1. zinc-blende cadmium(II) telluride: LDA lattice constant a 6.423 Å, density 6.018 g/cm³, mean distance to the nearest neighbour 2.781 Å, mean distance from Te to its 4 nearest neighbours 2.781 Å; vs experiment: a = 6.48 Å (β, cubic), density = 5.85 g/cm³ (300 K)
2. niobium(II) oxide (Pm-3m, no. 221), neutral V<sub>Nb</sub>, 24 atoms per supercell: LDA density of states within about 0.4 eV of the Fermi level 0.393 states/eV per atom
3. ordered Ga<sub>0.5</sub>Al<sub>0.5</sub>As (Pmn2<sub>1</sub>, no. 31): PBE (remark: doubtful: it includes the strain energy of another functional's geometry) formation energy -0.4 eV per atom
4. (1 0 0) Zn<sub>2</sub>NCl surface (Pna2<sub>1</sub>, no. 33), 9.1-Å-thick slab: PBE (remark: doubtful: it includes the strain energy of another functional's geometry) surface energy 0.7 J/m²
5. ordered Sn<sub>0.5</sub>Si<sub>0.5</sub>SSe (C2, no. 5), Cl<sub>Se</sub>, dopant: Cl, 25%: HSE06 computed widest gap near the Fermi level 0.883 eV, computed gap between filled and empty levels 0.814 eV, net spin moment of the cell 1 μB, largest spin moment on one atom 0.168 μB
6. PtHfS<sub>4</sub> (C2/m, no. 12), two-dimensional (2D) nanosheet, 1-layer: r2SCAN+D3(BJ) mean distance to the nearest neighbour 2.438 Å, height between the outermost atoms 2.923 Å, lattice constant a 3.581 Å, lattice constant b 5.940 Å
7. (11-20) TaHfSi<sub>2</sub> surface (R-3m, no. 166), 7.3-Å-thick slab: PBEsol computed band gap 0.0 eV
8. (0 0 1) bcc quicksilver surface, 3.8-Å-thick slab: PBE ionization energy 5.5 eV
9. β-gallium mononitride: PET-OMAD-S (machine-learned potential) bulk modulus 179 GPa; vs experiment: GaN (wurtzite, P63mc): bulk modulus = 195 GPa
10. (0 1 0) HfCaRb<sub>2</sub>Se<sub>4</sub> surface (C2/m, no. 12), 4.0-Å-thick slab: PBEsol electron affinity 2.6 eV
11. 3R-molybdenum(IV) telluride (R3m, no. 160), two-dimensional (2D) nanosheet, 1-layer: PET-MAD-S 1.6 (machine-learned potential) (remark: doubtful: it includes the strain energy of another functional's geometry) formation energy -0.3 eV per atom
12. NbTa<sub>2</sub>TiC<sub>4</sub> (Cmmm, no. 65): r2SCAN formation energy -0.8 eV per atom
13. titanium(IV) oxide (anatase): PBE lattice constant a 3.799 Å, lattice constant c 9.701 Å, density 3.789 g/cm³, mean distance to the nearest neighbour 1.946 Å, mean distance from Ti to its 6 nearest neighbours 1.965 Å; vs experiment: a = 3.78, c = 9.51 Å (anatase, 300 K), density = 3.9 g/cm³ (anatase, theoretical density)
14. (1 1 0) B1 lithium chloride surface, 9.0-Å-thick slab: HSE06 ionization energy 7.5 eV
15. TaAg (P4/nmm), (001) surface, 6.0 Å film: PBEsol surface energy 4.3 J/m²
16. (1 1 0) zinc-blende cadmium monoxide surface, 7.2-Å-thick slab: PBE+SOC computed smallest direct gap 0.730 eV; vs experiment: CdO (Fm-3m): smallest direct gap = 2.29 eV (polycrystal, optical, degenerate n-type, annealed at 1000 C, Burstein-shifted, photocurrent spectroscopy)
17. MoTiS<sub>4</sub> (P-6m2, no. 187): rev-vdW-DF2 density of states within about 0.4 eV of the Fermi level 0.214 states/eV per atom
18. Nb<sub>5</sub>TaN<sub>6</sub> (P-6, no. 174): RPBE (remark: doubtful: it includes the strain energy of another functional's geometry) energy of mixing from TaN and NbN in the P-62m structure -6.207 meV/atom
19. GaAlN2 (P-4m2), (100) surface, 7.9 Å film: PBEsol ionization energy 5.6 eV
20. (1 1 0) Sn<sub>4</sub>Ge<sub>3</sub> surface (C2/m, no. 12), 8.0-Å-thick slab: LDA density of states within about 0.2 eV of the Fermi level 0.427 states/eV per atom
21. CaCu5 (P6/mmm): PET-OMAD-S (machine-learned potential) formation energy -0.1 eV per atom
22. (0 1 0) Cd<sub>2</sub>ZnMg<sub>3</sub>Te<sub>6</sub> surface (Cm, no. 8), 6.8-Å-thick slab: PBEsol+D3 (remark: doubtful: it includes the strain energy of another functional's geometry) surface energy 0.5 J/m²
23. GeSi7 (R3m), In substituting for Si (site 1 of 7), 1 in 28: PET-OMat-S (machine-learned potential) substitution energy 1.2 eV
24. (0 1 0) palladium diselenide surface (Pa-3, no. 205), 12.5-Å-thick slab: optB86b-vdW work function 5.1 eV; vs experiment: PdSe2 (puckered pentagonal layered, Pbca): work function = 4.88 eV (film, 20 layers, Kelvin probe force microscopy)